Calculated properties

With DFT (PBEsol), we obtain for a (100)-cut slab of SnCu2Ag (about 9 Å thick (on the ordered crystal's own axes), with In for the outermost Sn) a calculated energy gap of 0.0 eV. Calculations on MnLaSi2 (Cmcm, No. 63) with r2SCAN+rVV10 yield a calculated energy gap of 0.0 eV. Calculations on a neutral Cu interstitial in LiYS2 (R-3m) (28-atom cell) with DFT (PBEsol) yield a maximum atomic displacement in the host lattice of 0.358 angstrom. Calculations on the (0001) AlGaO3 surface (R-3, No. 148) (17.7 Å film) with DFT (PBEsol) yield an ionization potential (IP) of 6.7 eV. With PET-MAD-S 1.6+D3(BJ) (machine-learned potential), we obtain for CdCl2 (R-3m, No. 166) an atomic volume of 25 Å^3/atom. When it is measured, the volume is 24.94 Å³/atom (diffraction). Calculations on a neutral Rb monovacancy (V_Rb) in PdRbCsCl6 (F-43m, No. 216) (36-atom cell) with DFT (r2SCAN) yield an average outward relaxation of the first-neighbor shell around the defect of 0.069 angstrom and a maximum atomic displacement in the host lattice of 0.080 angstrom. Calculations on a (10-10)-cut slab of MoTaN2 (about 8 Å thick) with DFT (PBE) yield a unit-cell parameter a of 2.892 angstrom, a length of lattice vector b of 5.783 angstrom, an avg. NN distance r_NN of 2.136 angstrom and a z_max − z_min of the atomic positions of 6.284 angstrom. With DFT (PBEsol), we obtain for a neutral As monovacancy (V_As) (site 3 of 3) in Al2PAs (Cm, No. 8) (48-atom cell) an average outward relaxation of the first-neighbor shell around the defect of -0.276 angstrom and a maximum atomic displacement in the host lattice of 0.378 angstrom. Calculations on GeSi2N4 (P21/m, No. 11) with rev-vdW-DF2 yield a calculated energy gap of 3.7 eV. Calculations on Ni2Pt (I4/mmm, No. 139) with DFT (LDA) yield a unit-cell parameter a of 2.634 angstrom, a unit-cell edge length c of 10.19 angstrom, a ρ of 14.68 g/cm^3, an avg. NN distance r_NN of 2.463 angstrom and a shortest interatomic contact of 2.403 angstrom. Calculations on V2TiHfO8 (Pm, No. 6) with revTPSS yield a maximum atom-resolved spin moment of 0.955 μB. With SevenNet-l3i5 (machine-learned potential), we obtain for ZrHf3Zn4O12 (R3, No. 146) an atomic volume of 12 Å^3/atom. Calculations on neutral antisite Ga on the In sublattice (Ga_In) in GaIn2As3 (I-4m2, No. 119) (30-atom cell) with hybrid DFT (HSE06) yield a calculated widest gap in the density of states around E_F of 0.680 eV and a calculated HOMO-LUMO energy gap ΔE_HL of 0.680 eV. With DFT (PBEsol), we obtain for PbTiBa2O6 (Fm-3m, No. 225) a unit-cell parameter a of 8.257 angstrom. With hybrid DFT (HSE06), we obtain for Si5GeN8 (Cc) a calculated widest gap in the density of states around E_F of 5.850 eV and a calculated HOMO-LUMO energy gap ΔE_HL of 5.850 eV. Calculations on an isolated sheet of SnGeSSe3 (Pm, No. 6) (1 layer) with hybrid DFT (HSE06) (remark: doubtful) yield an electron affinity of 5.3 eV. With DFT (PBEsol), we obtain for a neutral Se monovacancy (V_Se) (site 2 of 2) in Zn7S2Se2Te3 (P1, No. 1) (28-atom cell) an average outward relaxation of the first-neighbor shell around the defect of -0.081 angstrom and a maximum atomic displacement in the host lattice of 0.822 angstrom. With DFT (r2SCAN), we obtain for a neutral Te monovacancy (V_Te) (6-fold site) in Nb3Te4 (P63/m, No. 176) (28-atom cell) an electronic density of states near the Fermi level (within about 0.4 eV) of 0.406 states/eV per atom. Calculations on a neutral V-on-Si antisite (next to 4 Sc, 2 Si and 3 V) in ScVSi2 (Pmn21) (32-atom cell) with DFT (PBE) yield an average outward relaxation of the first-neighbor shell around the defect of 0.016 angstrom and a maximum atomic displacement in the host lattice of 0.212 angstrom. With SevenNet-l3i5 (machine-learned potential), we obtain for TiVO4 (Cmmm) an atomic volume of 11 Å^3/atom. Calculations on S-site Cl (Cl_S) (site 5 of 8) in MoWTi2S8 (P3m1, No. 156) (1 in 24) with DFT (r2SCAN) (remark: doubtful) yield an electronic density of states near the Fermi level (within about 0.4 eV) of 0.184 states/eV per atom. With HSEsol, we obtain for the (11-20) MgSiO3 ilmenite surface (9.4 Å film) a calculated energy gap of 5.5 eV. As measured, bulk MgSiO3 (enstatite, Pbca) has a band gap of 8.8 eV (300 K, normal-incidence specular reflectance). Calculations on SnSi3GeC3 (Cm, No. 8) with DFT (r2SCAN) yield a mean separation ⟨d⟩ between germanium and its 4 closest neighbors of 2.040 angstrom and a mean separation ⟨d⟩ between carbon and its 4 closest neighbors of 2.036 angstrom. With DFT (r2SCAN), we obtain for Mg3Hg3SeS5 (P31m, No. 157) (remark: doubtful: it includes the strain energy of another functional's geometry) an energy relative to the composition-weighted average of HgMgS2 and HgMgSe2 in their P3m1 forms of -2.913 meV/atom. Calculations on a neutral Si monovacancy (V_Si) in TaTiSi2 (P-6m2, No. 187) (36-atom cell) with DFT (r2SCAN) yield an electronic density of states near the Fermi level (within about 0.4 eV) of 0.535 states/eV per atom. Calculations on the (11-20) Al5P4As surface (R3m, No. 160) (3.9 Å film) with DFT (PBE) yield a calculated direct gap E_g,dir of 2.256 eV. With SevenNet-0 (machine-learned potential), we obtain for InNi2Sb (Pmn21, No. 31) (remark: without LO-TO splitting) a highest phonon wavenumber at q = 0 (without LO–TO splitting) of 207 cm-1. With PET-OMAD-S (machine-learned potential), we obtain for InAlGaB5N8 (Pm, No. 6) an atomic volume of 8 Å^3/atom. Calculations on an isolated sheet of BiAsSe2Te (R3m, No. 160) (2 layers) with HSE06@PBE (remark: doubtful) yield an electron affinity of 4.7 eV. Calculations on a (100) film of CsHF2 (about 9 Å thick (on the ordered crystal's own axes)) with DFT (PBEsol) yield an electron affinity of 1.1 eV. Calculations on the (11-20) Mg4TeSe3 surface (R3m, No. 160) (6.5 Å film) with hybrid DFT (HSE06) yield a calculated direct gap E_g,dir of 3.175 eV. Calculations on the (110) CsCl-type AlCo surface (5.9 Å film) with DFT (PBEsol) (remark: doubtful: it includes the strain energy of another functional's geometry) yield a surface energy of 2.4 J m-2.